Computed values

* TaWC₂ (P4/mmm), ε_biax = +1.2% in the (001) plane: PBEsol (remark: without LO-TO splitting) highest zone-center phonon 644 cm-1
* PdPtSi (P6̄2m): vdW-DF density of states within about 0.2 eV of the Fermi level 0.173 states/eV per atom
* fcc Ir, 12 GPa: r2SCAN lattice constant a 3.815 Å, density 23.00 g/cm³, mean distance to the nearest neighbour 2.697 Å, shortest distance from Ir to its first shell of neighbours 2.697 Å, longest distance from Ir to its first shell of neighbours 2.697 Å, change in volume -2.898 % [measured: Ir (Fm-3m) at ambient pressure: a = 3.839 Å (293 K); Ir (fcc, Fm-3m) at ambient pressure: density 22420 kg/m³, or 22.42 g/cm³ (290 K)]
* Sn₃Si₂C₃ (Amm2): LAK density of states within about 0.2 eV of the Fermi level 0.325 states/eV per atom
* Al3PAs2 (P3m1): PBE lowest optical phonon at the zone centre (negative if imaginary) 68.14 cm⁻¹
* Ge9Si (R3m): r2SCAN theoretical smallest direct gap 0.555 eV
* MgSn₂TeO₆ (Fm3̄m), keeping the MgPb₂TeO₆ lattice: LDA hole mass (harmonic mean over directions) 0.560 m_e
* 3C-SiC (F-43m), -0.75% uniaxial strain along [110]: HSE06 theoretical smallest direct gap 5.684 eV [measured: unstrained SiC (3C, F-43m): smallest direct gap 6.0 eV (298 K)]
* Pd₂SeTe (P6̄m2), ε_biax = -1% in the (0001) plane: r2SCAN theoretical band gap 0.00 eV
* antifluorite K2Se (Fm-3m): r2SCAN volume 37.8 Å³/atom [measured: volume 37.69 Å³/atom (diffraction)]
* CaPb₂Zr₃O₉ (P4mm): PBEsol lattice constant a 4.088 Å, lattice constant c 12.81 Å, density 6.761 g/cm³, mean distance to the nearest neighbour 2.116 Å, shortest distance from Ca to its first shell of neighbours 2.398 Å, longest distance from Ca to its first shell of neighbours 2.398 Å
* Sb₂Se₃ (Pnma), uniaxial [010] strain of +2%: PBE+D3(BJ) hole mass (harmonic mean over directions) 0.394 m_e, energy relative to the unstrained cell 2.021 meV/atom, uniaxial stress, positive in tension 1.231 GPa